{"formula": "WSeTe", "sg": "P3m1", "case": "V_{Se}⁰ (site 4 of 4), 36-atom cell", "xc": "HSE06@PBE", "theoretical largest energy gap near the Fermi level [eV]": 0.855, "theoretical HOMO-LUMO gap [eV]": 0.855}
{"formula": "VHfSi", "sg": "P4/nmm", "case": "(1 0 0)-oriented surface, 3.6 Å film", "xc": "PET-OMAD-S (machine-learned potential)", "specific surface energy [J m⁻²]": 2.54}
{"formula": "NiCoGeSi", "sg": "Pmn2_1", "xc": "PBE", "density of electronic states g(E) within roughly 0.2 eV on either side of the Fermi level [states/eV per atom]": 0.388}
{"formula": "ZnMgO2", "sg": "Cm", "case": "(0 1 0)-oriented surface, 6.5 Å film", "xc": "PBE+D3", "theoretical band gap [eV]": 2.10, "experiment": "ZnMgO2 (alloy, P63mc): band gap = 4.5 eV (film)"}
{"formula": "VTiO4", "sg": "P-42_1m", "xc": "PBE", "density of electronic states g(E) within roughly 0.4 eV on either side of the Fermi level [states/eV per atom]": 0.376, "DOS spin polarization near E_F [%]": 92.32, "largest atomic spin magnetic moment [Bohr magnetons]": 1.067}
{"formula": "Cu", "sg": "Fm-3m", "case": "(001) surface, 8.9 Å film", "xc": "PBEsol", "WF [eV]": 4.66, "experiment": "work function = 4.59 eV (fcc, single crystal, (001) face)"}
{"formula": "SnGeHf2O6", "case": "Zr_{Hf} in a sheet, 1 in 6", "xc": "r2SCAN", "theoretical largest energy gap near the Fermi level [eV]": 3.440, "theoretical HOMO-LUMO gap [eV]": 3.440}
{"formula": "AlScIn2O6", "sg": "R3", "xc": "PBEsol", "arithmetic mean of the Voigt and Reuss shear moduli [GPa]": 85.88, "Hill Young's modulus E_H [GPa]": 222.5, "elastic stiffness c11 [GPa]": 330.7, "elastic stiffness c12 [GPa]": 153.2, "elastic stiffness c13 [GPa]": 110.9, "elastic stiffness c33 [GPa]": 247.7}
{"formula": "isoferroplatinum (FePt3)", "case": "Ru_{Fe}, 25% Ru", "xc": "TPSS", "remark": "not the ground state", "density of electronic states g(E) within roughly 0.4 eV on either side of the Fermi level [states/eV per atom]": 1.180, "DOS spin polarization near E_F [%]": -21.38, "total magnetization of the cell [Bohr magnetons]": 14.18, "largest atomic spin magnetic moment [Bohr magnetons]": 3.215}
{"formula": "NiSi2P3", "sg": "Imm2", "case": "(1 0 0)-oriented surface, 10.5 Å film", "xc": "optB86b-vdW", "WF [eV]": 5.41}
{"formula": "K", "sg": "Im-3m", "case": "Sr substituting for K, 1 in 32", "xc": "PBE", "density of electronic states g(E) within roughly 0.4 eV on either side of the Fermi level [states/eV per atom]": 0.807}
{"formula": "FeOCl", "sg": "Pmmn", "case": "nanosheet, 2 layers", "xc": "rev-vdW-DF2", "avg. NN distance r_NN [Å]": 2.049, "separation of the outermost nuclei along the surface normal [Å]": 12.96, "average spacing between neighboring layers [Å]": 7.811}
{"formula": "AlGaInScS6", "sg": "R3", "xc": "PBEsol", "remark": "doubtful: it includes the strain energy of another functional's geometry", "alloy formation enthalpy from the R3 parent compounds In2GaAlS6 and Sc2GaAlS6 [meV per atom]": -1.660}
{"formula": "Pt5S2Se8", "sg": "P1", "case": "Cr_{Pt} (site 1 of 5), 1 in 10", "xc": "rVV10", "substitution energy [eV]": -0.24}
{"formula": "Ni2ZnGe", "sg": "Fm-3m", "case": "neutral Ni vacancy, 32-atom cell, from the pure elements", "xc": "WC", "remark": "doubtful: it includes the strain energy of another functional's geometry", "formation enthalpy [eV]": 0.51}
{"formula": "Ga2In2As3P", "sg": "Cm", "xc": "PBEsol", "lattice parameter a [Å]": 7.127, "unit-cell parameter b [Å]": 4.122, "c-axis length [Å]": 13.71, "D_calc [g cm⁻³]": 5.235, "avg. NN distance r_NN [Å]": 2.489, "average distance d_avg from P to the 4 nearest atoms [Å]": 2.535}
{"formula": "rutile GeO2", "sg": "P42/mnm", "case": "(001) surface, 7.3 Å film", "xc": "rigid-ion Morse (force field)", "specific surface energy [J m⁻²]": 2.65}
{"formula": "PdPb2", "sg": "I4/mcm", "case": "Ga substituting for Pb, 1 in 16", "xc": "PBE", "substitution energy [eV]": -0.02}
{"formula": "Ta2AsP", "sg": "P-6m2", "xc": "PET-MAD-S 1.6 (machine-learned potential)", "arithmetic mean of the Voigt and Reuss shear moduli [GPa]": 105.1, "Hill Young's modulus E_H [GPa]": 259.9, "elastic stiffness c11 [GPa]": 240.8, "elastic stiffness c12 [GPa]": 92.63, "elastic stiffness c13 [GPa]": 123.8, "elastic stiffness c33 [GPa]": 351.0}
{"formula": "wurtzite ZnTe", "sg": "P6_3mc", "xc": "PBEsol", "volume per atom [Å³ per atom]": 27.9, "experiment": "volume = 27.59 Å³/atom (diffraction)"}
{"formula": "CsO2", "sg": "I4/mmm", "case": "N_{O}, under -2% of biaxial strain in the (001) plane, 1 in 16", "xc": "PBEsol", "substitution energy [eV]": 1.16}
{"formula": "MnLi6Cl8", "sg": "Fm-3m", "xc": "PBE", "ΔE_f [eV atom⁻¹]": -1.71}
{"formula": "Y2STe2", "sg": "Amm2", "xc": "PET-OMat-S (machine-learned potential)", "arithmetic mean of the Voigt and Reuss shear moduli [GPa]": 16.31, "Hill Young's modulus E_H [GPa]": 43.85, "ν_H": 0.345, "polycrystalline P-wave velocity [km s⁻¹]": 3.905, "polycrystalline shear wave velocity [km s⁻¹]": 1.901, "Debye temperature derived from elastic moduli [K]": 195.8}
{"formula": "Ca", "case": "thin (110)-oriented layer, about 10 Å thick", "xc": "r2SCAN", "density of electronic states g(E) within roughly 0.2 eV on either side of the Fermi level [states/eV per atom]": 1.234}
{"formula": "BN", "sg": "F-43m", "case": "(1 1 0)-oriented surface, 12.8 Å film", "xc": "PBE", "electron affinity χ [eV]": 4.16, "experiment": "BN (cubic, F-43m): electron affinity = -0.3 eV"}
{"formula": "In5Au4Ag", "sg": "Pm", "xc": "LDA", "ΔE_f [eV atom⁻¹]": -0.12}
{"formula": "A15 Nb3Sn", "sg": "Pm-3n", "case": "Bi substituting for Sn, 1 in 8", "xc": "PBEsol", "lattice parameter a [Å]": 5.266, "⟨d⟩ from the doped site to its 12 NNs [Å]": 2.973, "ΔV/V (per-atom volumes) [%]": 0.404}
{"formula": "β-AlGaO3", "sg": "C2/m", "case": "(1 0 0)-oriented surface, 11.8 Å film", "xc": "PBE", "ionization potential (IP) [eV]": 6.81}
{"formula": "SnSi3", "sg": "P3m1", "case": "(11-20)-oriented surface, 8.1 Å film, hydrogen-capped", "xc": "PBE", "theoretical band gap [eV]": 1.50}
{"formula": "Al2AsP", "sg": "P3m1", "case": "Al_{i}⁰, 48-atom cell, from the pure elements", "xc": "PBEsol+D3(BJ)", "remark": "doubtful: it includes the strain energy of another functional's geometry", "formation enthalpy [eV]": 2.95}
{"formula": "Al3ScO6", "sg": "P-3m1", "case": "(10-10)-oriented surface, 5.4 Å film", "xc": "HSE06", "electron affinity χ [eV]": 2.92}
{"formula": "anatase-type ZrO2", "sg": "I41/amd", "case": "(110) surface, 4.2 Å film", "xc": "PBE", "ionization potential (IP) [eV]": 5.16}